Q: What does PBE give for pyrochlore Sb2Pb2O7 (under uniaxial strain of +1% in the [110] direction) (remark: doubtful: the cells may differ in a second way, such as a distortion that only some of them made, so their differences needn't come from the stated change)?
A: The electronic density of states near the Fermi level (within about 0.4 eV) is 0.212 states/eV per atom.

Q: What does rSCAN give for CaLaAuSi3 (Amm2) (lattice parameters set to BaLaAuSi3 values) (remark: doubtful)?
A: The electronic density of states near the Fermi level (within about 0.4 eV) is 0.368 states/eV per atom.

Q: What does vdW-DF-C09 give for pyrite IrO2 (remark: doubtful)?
A: The electronic density of states near the Fermi level (within about 0.4 eV) is 0.607 states/eV per atom.

Experimentally, TiFe2 (P63/mmc) has an ordered moment of 1.4 μB (for Fe, the largest, on the 6h site, at 4 K).
Q: What does PBE give for C14 Laves phase TiFe2 (P63/mmc)?
A: The electronic density of states near the Fermi level (within about 0.4 eV) is 1.120 states/eV per atom, the electron spin polarization in an energy window around EF is -7.30 % and the largest on-site spin moment is 1.718 μB.

Task: estimate the LDA result for CoNi3Si2 (Pmc21) (sheared by +3% between the [100] and [010] axes).
Answer: electronic density of states near the Fermi level (within about 0.4 eV) 0.493 states/eV per atom, energy difference ΔE with respect to the unstrained lattice 2.759 meV per atom and τ 2.869 GPa

Q: What does PBE give for ordered Co2Si0.75Ge0.25 (Pm) (FM state)?
A: The electronic density of states near the Fermi level (within about 0.4 eV) is 0.975 states/eV per atom, the electron spin polarization in an energy window around EF is -9.65 % and the largest on-site spin moment is 0.431 μB.

Q: What does r2SCAN+rVV10 give for WZr3SeTe7 (Pm)?
A: The electronic density of states near the Fermi level (within about 0.4 eV) is 0.482 states/eV per atom.

Q: What does r2SCAN+D3(BJ) give for InB3N4 (C2/m)?
A: The electronic density of states near the Fermi level (within about 0.4 eV) is 0.087 states/eV per atom.

Task: estimate the PBEsol result for RuCo2NiSi8 (P2/m).
Answer: electronic density of states near the Fermi level (within about 0.4 eV) 0.338 states/eV per atom

Q: What does PBEsol give for ordered Mg0.5Hg0.5Te (Fd-3m)?
A: The electronic density of states near the Fermi level (within about 0.4 eV) is 0.441 states/eV per atom and the E − E(P4/mmm ordering) is 57.91 meV per atom.

Q: What does r2SCAN give for Ti2CrN3 (C2/m)?
A: The electronic density of states near the Fermi level (within about 0.4 eV) is 0.411 states/eV per atom, the electron spin polarization in an energy window around EF is -6.19 % and the largest on-site spin moment is 2.044 μB.

Q: What does LDA give for W3VS7Se (P3m1) (+2.4% biaxial strain parallel to (0001), zero out-of-plane strain)?
A: The electronic density of states near the Fermi level (within about 0.4 eV) is 0.193 states/eV per atom, the electron spin polarization in an energy window around EF is -17.08 % and the largest on-site spin moment is 0.600 μB.

Q: What does rev-vdW-DF2 give for Ti5V2C2N5 (R3m)?
A: The electronic density of states near the Fermi level (within about 0.4 eV) is 0.453 states/eV per atom.

Q: What does PBEsol give for ordered Mg0.5Cd0.5C6 (P6/mmm) (under an applied pressure of 15 GPa)?
A: The electronic density of states near the Fermi level (within about 0.4 eV) is 0.166 states/eV per atom.

Q: What does LDA+SOC give for MoRe3S4Te4 (R3m) (under biaxial strain of +1.5% in the (0001) plane)?
A: The electronic density of states near the Fermi level (within about 0.4 eV) is 0.262 states/eV per atom.

Q: What does r2SCAN+D3(BJ) give for TaMoSn2S8 (Pmm2) (under biaxial strain of +1% in the (010) plane)?
A: The electronic density of states near the Fermi level (within about 0.4 eV) is 0.330 states/eV per atom, the energy difference ΔE with respect to the unstrained lattice is 2.211 meV per atom and the mean biaxial stress (tension positive) is 1.691 GPa.

Task: estimate the PBE result for Nb2S5 (Pmm2).
Answer: electronic density of states near the Fermi level (within about 0.4 eV) 0.376 states/eV per atom

Q: What does PBEsol give for NaMo6Se8 (R-3) (under biaxial strain of +2.4% in the (0001) plane)?
A: The electronic density of states near the Fermi level (within about 0.4 eV) is 0.561 states/eV per atom, the energy difference ΔE with respect to the unstrained lattice is 5.670 meV per atom and the mean biaxial stress (tension positive) is 1.868 GPa.

Q: What does PBEsol give for Mn2FeCoNi12 (I4/mmm)?
A: The electronic density of states near the Fermi level (within about 0.4 eV) is 1.060 states/eV per atom, the electron spin polarization in an energy window around EF is -34.56 % and the largest on-site spin moment is 3.215 μB.

Task: estimate the LDA result for ordered W0.5Mo0.5TaS4 (P3m1) (under biaxial strain of -1.5% in the (0001) plane).
Answer: electronic density of states near the Fermi level (within about 0.4 eV) 0.319 states/eV per atom

Task: estimate the revPBE result for Sn4Ge3Si5 (Cm) (+2% biaxial strain parallel to (010), zero out-of-plane strain).
Answer: electronic density of states near the Fermi level (within about 0.4 eV) 0.073 states/eV per atom, energy difference ΔE with respect to the unstrained lattice 8.246 meV per atom and mean biaxial stress (tension positive) 2.111 GPa

Q: What does PBEsol give for TaSiC2 (P3m1) (uniaxial ε_[11-20] = -4.5%, ε⊥ = 0)?
A: The electronic density of states near the Fermi level (within about 0.4 eV) is 0.351 states/eV per atom.

Q: What does PBE give for ordered Nb0.5Ta0.5VO4 (Pm)?
A: The electronic density of states near the Fermi level (within about 0.4 eV) is 0.397 states/eV per atom, the electron spin polarization in an energy window around EF is 75.14 % and the largest on-site spin moment is 1.766 μB.

Task: estimate the GFN1-xTB (tight binding) result for NbW3S4Se4 (P3m1).
Answer: electronic density of states near the Fermi level (within about 0.4 eV) 0.294 states/eV per atom, shear modulus (VRH average) 24.47 GPa, VRH-averaged elastic modulus E 64.28 GPa, stiffness matrix element C11 166.6 GPa, stiffness matrix element C12 32.05 GPa and stiffness matrix element C13 14.08 GPa